crystal & symmetry & system & theory & remark & highest optical phonon frequency at Γ [1/cm] & measured \\
\hline
tetragonal ReMoO6 & No. 123 & - & PET-OMat-S (machine-learned potential) & without LO-TO splitting & 728 & - \\
tetragonal In3GaSe4 & No. 121 & - & LDA & without LO-TO splitting & 255 & - \\
rhombohedral ScAlO3 (scandium aluminate) & No. 161 & at 2.5 GPa & PBEsol & without LO-TO splitting & 712 & - \\
ZnCr2O4 & Fd-3m & +2.4% biaxial strain in the (001) plane & rigid-ion Morse (force field) & not the ground state; without LO-TO splitting & 821 & unstrained ZnCr2O4 (cubic spinel, Fd-3m): highest zone-centre phonon 692 cm⁻¹ (single crystal, Raman scattering) \\